DFT results

r²SCAN run on Bi4 Nb10 O36 Tc1 Te1 (space group P1) (remark: the magnetic order is undecided) finished: net moment = 0.06 μB per atom
GGA-PBEsol run on Mg1 N2 O6 (space group Pa-3) finished: mean surface energy of the equilibrium shape = 0.23 J/m², share of the equilibrium shape on its main form of face = 96 %, flatness of the equilibrium shape = 1, elongation of the equilibrium shape = 1, sphericity of the equilibrium shape = 0.86, formation energy of a 5 nm particle = -0.990 eV per atom
r²SCAN+rVV10 run on Ge1 In1 Na1 Se4 (space group P2_1) finished: volume = 29.9 Å³ per atom
r²SCAN+rVV10 run on Rh2 Sb2 Sn1 (space group P6_3/mmc) finished: shear modulus = 38 GPa, Young's modulus = 103 GPa
r²SCAN run on P2O5 (space group Fdd2) finished: volume = 12.7 Å³ per atom [measured: volume = 12.45 Å³/atom (diffraction)]
RPBE run on C3 Hf2 Ta1(10-12) (space group P-3m1), slab: large finished: adsorption energy of H by RPBE = -0.15 eV
r²SCAN run on Be12 C1 N6 O1 (space group R-3) finished: shear modulus = 102 GPa, Young's modulus = 260 GPa
r²SCAN run on Co2 Cr1 Ge1 (space group Fm-3m) finished: energy above competing phases = -3 meV/atom, states at Fermi level = 0.49 per eV per atom